| Crystal | Symmetry | Theory | Remark | Result | measured |
|---|---|---|---|---|---|
| rocksalt thorium monoarsenide | - | r2SCAN | - | shear modulus 50.6 GPa; Young's modulus 131 GPa | - |
| IrOs$_{2}$Nb(101) slab | P4/mmm, tetragonal | r2SCAN | - | work function 4.47 eV | - |
| CsAsTeO$_{6}$ | P6$_{3}$22, hexagonal | r2SCAN | - | density 4.76 g/cm³; energy above competing phases -40 meV/atom; cohesive energy 3.94 eV/atom | - |
| β-chromium(III) oxide hydroxide | Pnnm, orthorhombic | r2SCAN | - | formation energy -1.92 eV per atom | Cr2O3(H2O) (phase not stated): formation enthalpy -360 kcal/mol, or -1.95 eV/atom (298 K) |
| Lu5Rh3 | P63/mcm | r2SCAN | the magnetic order is undecided | largest atomic moment 0.03 μB; magnetisation 0.04 T; size of the spin polarisation at Fermi level 10 %; lead of parallel spins over the best other order 1 meV per magnetic atom | - |
| ordered Cs$_{0.5}$Li$_{0.5}$Cl | P4/nmm, tetragonal | optB86b-vdW | - | volume 27.7 Å³ per atom | - |
| HgCdTe2 | R32 | r²SCAN+rVV10 | - | volume 43.5 Å³ per atom | - |
| CuLiO | P4/mmm, tetragonal | r²SCAN+rVV10 | - | bulk modulus 97 GPa | - |
| PdBrCl | C2 | r²SCAN+rVV10 | - | net magnetic moment 0.00 μB per atom | - |
| rubidium tellurate (Rb$_{2}$TeO$_{4}$) | I4/mmm, tetragonal | HSE06 | - | computed band gap 2.91 eV | - |
| cadmium metasilicate (CdSiO$_{3}$) | R$\bar{3}$, rhombohedral | r2SCAN | - | density 6.05 g/cm³; energy above competing phases 151 meV/atom; cohesive energy 5.07 eV/atom | CdSiO3 (orthorhombic): density 4.93 g/cm³ (298 K) |
| potassium monoferrite (KFeO$_{2}$) | Ama2, orthorhombic | r²SCAN+U | - | largest atomic moment 3.65 μB; magnetisation 0.00 T; lead of parallel spins over the best other order -357 meV per magnetic atom | KFeO2 (Pbca): ordered moment 3.91 μB (for Fe, neutron powder diffraction) |
| CdBeP2Se | P2_1/c | PBE | - | density 4.23 g/cm³; energy above competing phases 192 meV/atom; cohesive energy 3.08 eV/atom; states at Fermi level 0.23 per eV per atom | - |
| Ga$_{3}$FeO$_{6}$ | Cm, monoclinic | r²SCAN+U | - | density 5.60 g/cm³; energy above competing phases 11 meV/atom | - |
| CuMnF4 | P21/c | PBE+U | - | formation energy -2.41 eV per atom | - |
| SbTeI | C2/m | r²SCAN+rVV10 | - | formation energy -0.26 eV per atom | formation enthalpy -55.9 kJ/mol (at 298 K, by electromotive force measurements) |